Calculated properties

SevenNet-0+D3(BJ) (machine-learned potential) run on Ga2TeS4 (C2/m) finished: volume = 22.8 Å³ per atom
DFT (PBEsol) run on TaTi3C2N2 (P-6m2) finished: single-crystal elastic constant C33 = 611.9 GPa, single-crystal elastic constant C44 = 102.9 GPa, Voigt-Reuss-Hill Poisson ratio ν_VRH = 0.271, speed of sound (longitudinal, polycrystalline) = 7.951 km/s, transverse elastic wave velocity in the polycrystal = 4.457 km/s, elastic Debye temperature θD = 687.2 K
DFT (PBEsol) run on BaCaZn2Ga2 (P-3m1) finished: D(E) averaged from about 0.2 eV below to about 0.2 eV above EF = 0.450 states/eV per atom, VRH shear modulus G = 32.26 GPa, Young's modulus E in the Hill approximation = 78.63 GPa, single-crystal elastic constant C11 = 111.8 GPa, single-crystal elastic constant C12 = 24.50 GPa, single-crystal elastic constant C13 = 19.88 GPa
SevenNet-0 (machine-learned potential) run on Zn2HgGe3As6 (C2) finished: VRH shear modulus G = 13.91 GPa, Young's modulus E in the Hill approximation = 38.47 GPa, Voigt-Reuss-Hill Poisson ratio ν_VRH = 0.383, speed of sound (longitudinal, polycrystalline) = 3.605 km/s, transverse elastic wave velocity in the polycrystal = 1.573 km/s, elastic Debye temperature θD = 181.9 K
optB88-vdW run on Mg4Pt3AuAl2 (C2) finished: theoretical band gap = 0.00 eV
r2SCAN meta-GGA run on magnesium aluminum oxide spinel, uniaxial [110] strain of +1.6% finished: volume = 9.5 Å³ per atom [expt.: unstrained MgAl2O4 (Fd-3m): volume 9.87 Å³/atom (diffraction)]
HSE06 hybrid DFT run on Mg2HfZrPt4 (P4/mmm) finished: D(E) averaged from about 0.2 eV below to about 0.2 eV above EF = 0.397 states/eV per atom
DFT (PBEsol) run on Cd6Ga2N (Fm-3m) finished: volume = 19.3 Å³ per atom